Calculated properties

Selenium-site phosphorus (P_Se) in ordered BeSe0.25Te0.75 (P-4m2) (1 in every 8 substituted) was studied in DFT (r2SCAN), where its calculated widest gap near the Fermi level equals 2.294 eV and its calculated gap between filled and empty levels equals 0.000 eV.

Selenium-site sulfur (S_Se) (site 4 of 4) in LaSe2 (Pma2) (1 in every 16 substituted) was studied in HISS, where its calculated widest gap near the Fermi level equals 0.977 eV and its calculated gap between filled and empty levels equals 0.977 eV. Experimentally, LaSe2 (P21/c) has a band gap of 1.06 eV (film, optical transmission).

Within optB88-vdW, a neutral H interstitial in Al3As2Sb (Pm) (48-atom cell) is found to have a calculated widest gap near the Fermi level of 0.998 eV and a calculated gap between filled and empty levels of 0.000 eV.

Silicon-site gold (Au_Si) in SiC2N4 (Pn-3m) (1 in every 8 substituted) was studied in vdW-DF-C09, where its calculated widest gap near the Fermi level equals 3.739 eV and its calculated gap between filled and empty levels equals 0.034 eV.

ZrV2MgO6 (R3) was studied in HSEsol (remark: doubtful), where its calculated widest gap near the Fermi level equals 2.049 eV.

BaCu2GeS4 (P3121) was studied in hybrid DFT (HSE06), where its calculated widest gap near the Fermi level equals 2.449 eV and its calculated gap between filled and empty levels equals 2.449 eV. Experiment gives BaCu2GeS4 (P3121) a band gap of 2.47 eV (powder).

Oxygen-site nitrogen (N_O) (site 2 of 8) in NbTa2SbO10 (Cm) (5% N substitution) was studied in DFT (PBEsol) (remark: doubtful), where its calculated widest gap near the Fermi level equals 1.270 eV.

Within r²SCAN+rVV10, lead-site bismuth (Bi_Pb) (site 1 of 3) in Sn2CdPb3Se6 (P1) (1 in every 6 substituted) is found to have a calculated widest gap near the Fermi level of 0.384 eV and a calculated gap between filled and empty levels of 0.000 eV.

Ru substituting for Mg (site 1 of 2) in Mg2SiO4 (P-3m1) (1 in 8) was studied in hybrid DFT (HSE06), where its calculated widest gap near the Fermi level equals 3.405 eV and its calculated gap between filled and empty levels equals 3.405 eV. When undoped Mg2SiO4 (forsterite, Pnma) is measured, the band gap is 8.8 eV.

Within HSE06+D3(BJ), gallium-site germanium (Ge_Ga) (site 4 of 7) in AlGa7Se7S (P3m1) (1 in every 21 substituted) (remark: doubtful) is found to have a calculated widest gap near the Fermi level of 0.668 eV and a net spin moment of the cell of 1 μB.

Nitrogen-site germanium (Ge_N) (site 2 of 2) in MoMg3N3 (Cmcm) (1 in every 12 substituted) was studied in mBJ (remark: doubtful: the cells may differ in a second way, such as a distortion that only some of them made, so their differences needn't come from the stated change), where its calculated widest gap near the Fermi level equals 0.752 eV.

Within hybrid DFT (HSE06), platinum-site aluminum (Al_Pt) (next to 6 S) in a sheet of Pt3SeS5 (1 in every 9 substituted) is found to have a calculated widest gap near the Fermi level of 2.106 eV, a calculated gap between filled and empty levels of 0.000 eV, a net spin moment of the cell of 1 μB and a largest spin moment on one atom of 0.182 μB.

Ta substituting for Hf in Zn2HfO4 (Pbam) (1 in 4) was studied in DFT (PBEsol) (remark: doubtful: the moment doesn't fit the electron count, so bands are partly filled on this k-mesh), where its calculated widest gap near the Fermi level equals 2.539 eV and its calculated gap between filled and empty levels equals 0.000 eV.

Ruthenium-site cobalt (Co_Ru) in Sn2NiRuTa2 (I-42d) (1 in every 4 substituted) was studied in hybrid DFT (HSE06), where its calculated widest gap near the Fermi level equals 0.588 eV and its calculated gap between filled and empty levels equals 0.000 eV.

A neutral hydrogen vacancy defect (Vac_H) in Cs3H2Br (P-3m1) (periodic cell with 24 atoms) was studied in DFT (PBEsol), where its calculated widest gap near the Fermi level equals 2.063 eV and its calculated gap between filled and empty levels equals 0.244 eV.

Magnesium-site silver (Ag_Mg) in geikielite (TiMgO3) (1 in every 8 substituted) was studied in DFT (r2SCAN), where its calculated widest gap near the Fermi level equals 2.545 eV and its calculated gap between filled and empty levels equals 0.000 eV. Measurements on undoped TiMgO3 (R-3) find a band gap of 3.7 eV (298 K).

Within evGW@r²SCAN, a neutral tellurium antisite on the lead site (Te_Pb) (site 1 of 4) in Pb8S4Se3Te (P-1) (periodic cell with 32 atoms) is found to have a calculated widest gap near the Fermi level of 0.398 eV and a calculated gap between filled and empty levels of 0.398 eV.

Within DFT (PBEsol), CsCu2Cl2I (P21/m) is found to have a calculated widest gap near the Fermi level of 2.091 eV and a calculated gap between filled and empty levels of 2.091 eV.

HgCu2SiS4 (Pmn21) was studied in GW (G0W0 from r²SCAN), where its calculated widest gap near the Fermi level equals 1.240 eV and its calculated gap between filled and empty levels equals 1.240 eV.

Within GW (G0W0 from r²SCAN), selenium-site tellurium (Te_Se) (site 1 of 4) in GeBi4Se7 (P-3m1) (1 in every 21 substituted) is found to have a calculated widest gap near the Fermi level of 0.763 eV and a calculated gap between filled and empty levels of 0.763 eV.

karrooite (Ti2MgO5) (Cmcm) was studied in r²SCAN+D3(BJ)-ATM, where its calculated widest gap near the Fermi level equals 3.273 eV and its calculated gap between filled and empty levels equals 3.273 eV. Experiment gives it a band gap of 3.4 eV (pseudobrookite).

Within PBEsol0, zinc-site magnesium (Mg_Zn) in wurtzite ZnTe (1 in every 18 substituted) is found to have a calculated widest gap near the Fermi level of 2.843 eV and a calculated gap between filled and empty levels of 2.843 eV. In the lab, ZnTe (P63mc) shows a band gap of 2.3 eV (nanostructure, micro-photoluminescence of single nanowires at room temperature).

A neutral lithium antisite on the cobalt site (Li_Co) in CoLiNa2H6 (P-3m1) (periodic cell with 60 atoms) was studied in DFT (r2SCAN), where its calculated widest gap near the Fermi level equals 2.166 eV and its calculated gap between filled and empty levels equals 0.268 eV.

Within hybrid DFT (HSE06), Ca3BPO3 (P63/mmc) is found to have a calculated widest gap near the Fermi level of 3.305 eV and a calculated gap between filled and empty levels of 3.305 eV.

A neutral selenium antisite on the tellurium site (Se_Te) (site 2 of 3) in Zn5HgSe3Te3 (Cm) (periodic cell with 36 atoms) was studied in DD-RSH-CAM, where its calculated widest gap near the Fermi level equals 1.762 eV and its calculated gap between filled and empty levels equals 1.762 eV.

Within DFT (r2SCAN), cadmium-site indium (In_Cd) (next to 4 Te) in Hg2Cd3STe4 (P1) (1 in every 9 substituted) is found to have a calculated widest gap near the Fermi level of 0.246 eV and a calculated gap between filled and empty levels of 0.000 eV.

CrZnScO4 (Imma) was studied in hybrid DFT (HSE06), where its calculated widest gap near the Fermi level equals 4.435 eV, its calculated gap between filled and empty levels equals 4.435 eV and its largest spin moment on one atom equals 2.604 μB.

Within HSE06@PBE, NbLiCl6 (R-3) is found to have a calculated widest gap near the Fermi level of 3.688 eV and a calculated gap between filled and empty levels of 3.688 eV.

Within B3LYP, a neutral Sn-on-Pt antisite in Sn2Pt2S7Te (Cm) (24-atom cell) is found to have a calculated widest gap near the Fermi level of 1.623 eV and a calculated gap between filled and empty levels of 1.623 eV.

Within HSE06+D3, SiSe2 (P21/c) is found to have a calculated widest gap near the Fermi level of 3.439 eV and a calculated gap between filled and empty levels of 3.439 eV. As measured, SiSe2 (phase not stated) has a band gap of 2.4 eV.

A neutral selenium vacancy defect (Vac_Se) (next to 1 Mn and 3 Sb) in MnSb4Se7 (C2/m) (periodic cell with 36 atoms) was studied in hybrid DFT (HSE06) (remark: not the ground state), where its calculated widest gap near the Fermi level equals 1.056 eV, its calculated gap between filled and empty levels equals 1.056 eV, its net spin moment of the cell equals 15 μB and its largest spin moment on one atom equals 4.516 μB.

In2NiGeO6 (R3) was studied in HISS, where its calculated widest gap near the Fermi level equals 4.178 eV, its calculated gap between filled and empty levels equals 4.178 eV and its largest spin moment on one atom equals 1.772 μB.